Computed values

Compound, Space group, Theory, Result, measured
Y3AlO6, "Cmc2_1, No. 36", DFT-HSE06, calculated lowest direct bandgap 6.22 eV; calculated band gap with SOC 6.07 eV, -
Pb2Y2O7, Fd-3m, DFT-HSE06, calculated lowest direct bandgap 2.32 eV; calculated band gap with SOC 2.27 eV, -
ZnO, -, DFT-HSE06, calculated lowest direct bandgap 2.53 eV, band gap 3.2 eV (bulk)
Ti3GeO8, P2/m, DFT-HSE06, calculated lowest direct bandgap 3.19 eV; calculated band gap with SOC 3.19 eV, -
CsY2F7, "Cmmm, No. 65", DFT-r2SCAN, calculated lowest direct bandgap 7.62 eV, -
beta-Sr2SiO4, "P2_1/c, No. 14", DFT-HSE06, calculated lowest direct bandgap 6.37 eV; calculated band gap with SOC 6.34 eV, -
chalcopyrite MgSnP2, -, DFT-HSE06, calculated lowest direct bandgap 2.10 eV; calculated band gap with SOC 2.09 eV, -
Ba6BiP3, "P2_1/m, No. 11", DFT-HSE06, calculated lowest direct bandgap 0.97 eV; calculated band gap with SOC 0.78 eV, -
CaHfSi2O7, "C2, No. 5", DFT-r2SCAN, calculated lowest direct bandgap 5.80 eV, -
hafnon (HfSiO4), -, DFT-HSE06, calculated lowest direct bandgap 7.63 eV; calculated band gap with SOC 7.24 eV, HfSiO4 (amorphous): band gap 6.0 eV
ZrSi2O6, "C2/c, No. 15", DFT-HSE06, calculated lowest direct bandgap 6.88 eV; calculated band gap with SOC 6.79 eV, -
Mg3Ga2Se6, "R3, No. 146", DFT-HSE06, calculated lowest direct bandgap 2.36 eV; calculated band gap with SOC 2.30 eV, -
Be4OS3, "Pmn2_1, No. 31", DFT-HSE06, calculated lowest direct bandgap 5.10 eV, -
Y2TiSnO7, Imma, DFT-HSE06, calculated lowest direct bandgap 4.84 eV; calculated band gap with SOC 4.61 eV, -
CdZnGe2P4, "I-4, No. 82", DFT-HSE06, calculated lowest direct bandgap 1.91 eV; calculated band gap with SOC 1.83 eV, -
trirutile NiSb2O6, -, DFT-r2SCAN, calculated lowest direct bandgap 1.22 eV, "NiSb2O6 (tetragonal trirutile, P42/mnm): band gap 3.2 eV (powder, nanostructure, UV-vis absorption)"
monazite-type CaSO4, -, DFT-HSE06, calculated lowest direct bandgap 8.32 eV, -
Ba3Sn2P4, "P2_1/c, No. 14", DFT-HSE06, calculated lowest direct bandgap 1.43 eV; calculated band gap with SOC 1.34 eV, -
CaCu2O2, I41/amd, DFT-HSE06, calculated lowest direct bandgap 2.75 eV, -
SiTe, "R3m, No. 160", DFT-HSE06, calculated lowest direct bandgap 0.37 eV; calculated band gap with SOC 0.08 eV, "SiTe (amorphous): optical gap 1.24 eV (mobility edge to mobility edge transition, pump-probe reflectivity)"
8H-ZnS, "P6_3mc, No. 186", DFT-HSE06, calculated lowest direct bandgap 3.39 eV, band gap 3.83 eV (8H)
defect chalcopyrite ZnGa2Te4, I-4, DFT-HSE06, calculated lowest direct bandgap 1.99 eV; calculated band gap with SOC 1.50 eV, "band gap 1.35 eV (defect chalcopyrite, 298 K, structure uncertain), band gap 1.35 eV (defect chalcopyrite, 298 K)"
stannite Cu2HgSiTe4, -, r²SCAN+rVV10, calculated lowest direct bandgap 0.34 eV; calculated band gap with SOC 0.14 eV, -
BaSi2-type BaGe2, -, DFT-HSE06, calculated lowest direct bandgap 1.07 eV; calculated band gap with SOC 0.93 eV, band gap 1.0 eV (orthorhombic)